Calculated properties

* C13H14ClNO2S2 (P21, monoclinic): HSE06 theoretical band gap E_g 3.58 eV
* Y2Ir6B (Fm-3m, cubic): r2SCAN theoretical band gap E_g 0.00 eV
* MgCd4O5 (I4/m, tetragonal): HSE06 theoretical band gap E_g 1.33 eV
* VMoRhIr (Pmmm, orthorhombic): r2SCAN theoretical band gap E_g 0.00 eV
* LaCuZn3 (P63/mmc, hexagonal): r2SCAN theoretical band gap E_g 0.00 eV
* K2HgTeSe (P21/m, monoclinic): HSE06 theoretical band gap E_g 1.58 eV
* Sr2PbSi3O9 (P-1, triclinic): r2SCAN theoretical band gap E_g 4.81 eV
* Ce2PuN2Te2 (C2/m, monoclinic): HSE06 theoretical band gap E_g 1.15 eV
* AcIBr2 (Cmcm, orthorhombic): HSE06 theoretical band gap E_g 3.80 eV
* Au7Zn2Ga2 (C2/m, monoclinic): r2SCAN theoretical band gap E_g 0.00 eV
* Cs3K3CdCl8 (R-3m, rhombohedral): r2SCAN+rVV10 theoretical band gap E_g 4.56 eV
* NaFeAlH6 (P312, trigonal): HSE06 theoretical band gap E_g 3.51 eV
* WMoSe2S2 (P3m1, trigonal): HSE06 theoretical band gap E_g 0.88 eV; vs expt.: WMoSe2S2 (alloy, P63/mmc): optical gap = 1.74 eV (nanostructure, UV-Vis absorbance)
* Ra2ReF8 (C2/m, monoclinic): HSE06 theoretical band gap E_g 4.02 eV
* Ca2Ag6Ga3 (P-62m, hexagonal): r2SCAN theoretical band gap E_g 0.00 eV
* LiAc2PtO6 (P21/c, monoclinic): HSE06 theoretical band gap E_g 0.63 eV
* K2MgCl4 (I4/mmm, tetragonal): HSE06 theoretical band gap E_g 6.38 eV
* C22H18Cu4I4N4S2 (P-1): HSE06 theoretical band gap E_g 2.16 eV
* EuCN2 (Pnma): HSE06 theoretical band gap E_g 2.33 eV
* C14H12BrClN2O4 (P21, monoclinic): HSE06 theoretical band gap E_g 3.86 eV
* BaLaCuTe2Se (Cmcm, orthorhombic): HSE06 theoretical band gap E_g 1.42 eV
* La2MgAg3Sn4 (P-4m2, tetragonal): r2SCAN theoretical band gap E_g 0.00 eV
* Ba2SiAsP (Pmmn, orthorhombic): HSE06 theoretical band gap E_g 0.00 eV
* CsTl2Mn3Cl9 (R-3m): HSE06 theoretical band gap E_g 4.67 eV
* TlPbPuBr6 (P-31c, trigonal): HSE06 theoretical band gap E_g 3.16 eV
* CuSbAsTe (R-3m, rhombohedral): HSE06 theoretical band gap E_g 0.00 eV
* Na3La9O3(BO3)8 (P-62m, hexagonal): r2SCAN theoretical band gap E_g 4.54 eV
* C12H8ClFN4O7 (P-1, triclinic): HSE06 theoretical band gap E_g 2.85 eV
* Cs3Mg2HgF9 (P-3m1, trigonal): HSE06 theoretical band gap E_g 5.35 eV
* Gd2O2Se (P63/mmc): HSE06 theoretical band gap E_g 3.08 eV; vs expt.: Gd2O2Se (P-3m1): band gap = 3.6 eV (powder)
* HgFe(SCN)4 (I-4, tetragonal): HSE06 theoretical band gap E_g 2.43 eV
* K2HfF6 (Fm-3m, cubic): HSE06 theoretical band gap E_g 9.32 eV